* PbO (space group P212121), Sb substituting for Pb (site 2 of 2), 1 in 16: r2SCAN+rVV10 theoretical largest energy gap near the Fermi level 2.148 eV, theoretical energy gap between occupied and unoccupied states 0.000 eV; vs measured: undoped PbO (tetragonal alpha-PbO, P4/nmm): band gap = 1.9 eV (optical measurement)
* AlAg₂BS₄ (space group I4̄), Ga at the B position (Ga_B), site fraction 1/5: DD-r2SCANH theoretical largest energy gap near the Fermi level 3.561 eV, theoretical energy gap between occupied and unoccupied states 3.561 eV
* LaVO₄ (lanthanum orthovanadate) (space group I4₁/a): B3LYP theoretical largest energy gap near the Fermi level 4.990 eV, theoretical energy gap between occupied and unoccupied states 4.990 eV; vs measured: LaVO4 (P21/c): optical gap = 3.4 eV (roughly, from a Tauc plot that assumes an indirect gap, at room temperature, by diffuse reflectance, on a polycrystal)
* YLi₂O₆I (space group R3̄), Cl at the I position (Cl_I), site fraction 1/4: DD-PBE0 theoretical largest energy gap near the Fermi level 4.749 eV, theoretical energy gap between occupied and unoccupied states 4.749 eV
* Cd₄MgS₅ (space group I4̄m2): DFT-HSE06 theoretical largest energy gap near the Fermi level 2.464 eV, theoretical energy gap between occupied and unoccupied states 2.464 eV
* Ag2HgGeSTe3 (space group Cm): HISS theoretical largest energy gap near the Fermi level 0.866 eV, theoretical energy gap between occupied and unoccupied states 0.866 eV
* Ba2In2O5 (space group C2/m): DFT-HSE06 theoretical largest energy gap near the Fermi level 3.188 eV, theoretical energy gap between occupied and unoccupied states 3.188 eV; vs measured: Ba2In2O5 (Ima2): optical gap = 2.94 eV (at an unstated temperature, by diffuse reflectance spectroscopy, on a polycrystal)
* GaAlAg₂Te₄ (space group I4̄), Ge at the Al position (Ge_Al), site fraction 1/4: LAK (remark: doubtful) theoretical largest energy gap near the Fermi level 0.507 eV
* MgCd7S8 (space group P3m1), Ag substituting for Cd (site 2 of 3), 1 in 14: revM06 (remark: doubtful: a hybrid seldom loses a moment, so this one has probably kept a false state from its start) theoretical largest energy gap near the Fermi level 2.564 eV, theoretical energy gap between occupied and unoccupied states 0.000 eV, net spin magnetisation per cell 0.000 μ_B, maximum local spin moment 0.000 μ_B
* triclinic bismuth orthotantalate: GW (G0W0 from r2SCAN) theoretical largest energy gap near the Fermi level 4.324 eV, theoretical energy gap between occupied and unoccupied states 4.324 eV; vs measured: band gap = 2.77 eV (powder, UV-visible diffuse reflectance)
* Ba3W2O9 (space group R-3c), Sc substituting for Ba, 1 in 6: DFT-PBEsol theoretical largest energy gap near the Fermi level 3.246 eV, theoretical energy gap between occupied and unoccupied states 0.116 eV
* Ga₃K (space group F222): r2SCAN+SOC theoretical largest energy gap near the Fermi level 0.404 eV, theoretical energy gap between occupied and unoccupied states 0.404 eV
* In₂Rb₂As₂O (space group C2/m), N at the O position (N_O), site fraction 1/4: DFT (LDA) (remark: doubtful) theoretical largest energy gap near the Fermi level 0.455 eV
* Zn₂Cd₃S₂Se₃ (space group R3m): TASK theoretical largest energy gap near the Fermi level 2.081 eV, theoretical energy gap between occupied and unoccupied states 2.081 eV
* KH4F5 (space group I41/a), Rb substituting for K, 1 in 4: revPBE0 theoretical largest energy gap near the Fermi level 10.51 eV, theoretical energy gap between occupied and unoccupied states 10.51 eV
* Zn₅Cd₂Te₇ (space group R3m), Hg at the Cd position (Hg_Cd) (site 1 of 2), site fraction 1/6: DFT-HSE06 theoretical largest energy gap near the Fermi level 1.670 eV, theoretical energy gap between occupied and unoccupied states 1.670 eV
* rhombohedral lanthanum aluminium oxide, Eu at the La position (Eu_La), site fraction 1/8: DFT-PBEsol theoretical largest energy gap near the Fermi level 3.720 eV, theoretical energy gap between occupied and unoccupied states 0.000 eV; vs measured: undoped LaAlO3 (R-3c): band gap = 5.6 eV (single crystal, optical measurement)
* MgZnS2 (space group P-4m2), Sb substituting for S, 1 in 16: DFT-HSE06 (remark: doubtful) theoretical largest energy gap near the Fermi level 1.242 eV
* K₂TeS₃ (potassium trithiotellurite) (space group P2₁/c), Nb at the Te position (Nb_Te), site fraction 1/4: DFT-HSE06 (remark: doubtful: the run may have ended in a false, metastable or unconverged electronic or spin state) theoretical largest energy gap near the Fermi level 1.416 eV, theoretical energy gap between occupied and unoccupied states 0.000 eV, net spin magnetisation per cell 0.000 μ_B, maximum local spin moment 0.000 μ_B
* CdFe₂O₄ (cadmium iron oxide) (space group I4₁/amd), neutral O interstitial (Oᵢ), 28-atom simulation cell: DFT-HSE06 theoretical largest energy gap near the Fermi level 2.862 eV, theoretical energy gap between occupied and unoccupied states 2.862 eV, net spin magnetisation per cell 0.000 μ_B, maximum local spin moment 4.186 μ_B; vs measured: undoped CdFe2O4 (Fd-3m): band gap = 2.3 eV
* InZn₂PN₄ (space group Pmn2₁): DFT-HSE06 theoretical largest energy gap near the Fermi level 2.849 eV, theoretical energy gap between occupied and unoccupied states 2.849 eV
* Sr2MnGe2OS6 (space group P-421m), Sb substituting for Ge, 1 in 8: r2SCAN+rVV10 (remark: not the ground state) theoretical largest energy gap near the Fermi level 0.719 eV, theoretical energy gap between occupied and unoccupied states 0.558 eV; vs measured: undoped Sr2MnGe2OS6 (P-421m): band gap = 3.2 eV (powder, diffuse reflectance)
* SrPbTi2O6 (space group C2/m), neutral Pb vacancy, 40-atom cell: DFT-PBEsol (remark: doubtful) theoretical largest energy gap near the Fermi level 1.420 eV; vs measured: Pb0.5Sr0.5TiO3 (alloy): optical gap = 3.55 eV (film)
* AlIn₆P₇ (space group R3m), Ga at the In position (Ga_In) (site 2 of 6), site fraction 1/18: r2SCANh theoretical largest energy gap near the Fermi level 1.775 eV, theoretical energy gap between occupied and unoccupied states 1.775 eV